Calculated properties

Compound & Symmetry & measured & Theory & Result \\
\hline
LaRe2Si2 & Imma & volume = 18.08 Å³/atom (diffraction) & r²SCAN & volume 18.5 Å³ per atom \\
Sr$_2$YMnO$_5$ & Cmc2$_1$ & - & r2SCAN+U & electron mass (along c) 2.1 m_e; electron mass (along a) 3.1 m_e; electron mass (along b) 13 m_e \\
Na$_2$CaHfSe$_4$ & P2/m & - & r²SCAN & mean electron effective mass 0.58 electron masses \\
MnPd5Ag2 & I4/mmm & - & r²SCAN & site moments (Mn) 4.20 μB \\
Sc$_3$IrAu$_2$ & P4/mmm & - & r²SCAN & width of hyperbolic range 0.00 eV; mean interband ε2 from 800 to 2500 nm 27 \\
Ni2ZnGe2 & P-3m1 & - & r²SCAN & colour CIELAB (L*) 79; colour CIELAB (a*) -2; colour CIELAB (b*) 6; colour CIELAB (C*) 6 \\
Rb$_2$SrSnBr$_6$ & P2$_1$/c & - & r2SCAN+rVV10 & formation energy -1.77 eV per atom \\
SrCoRhO$_6$ & P1 & - & r2SCAN+U & formation energy -1.35 eV per atom \\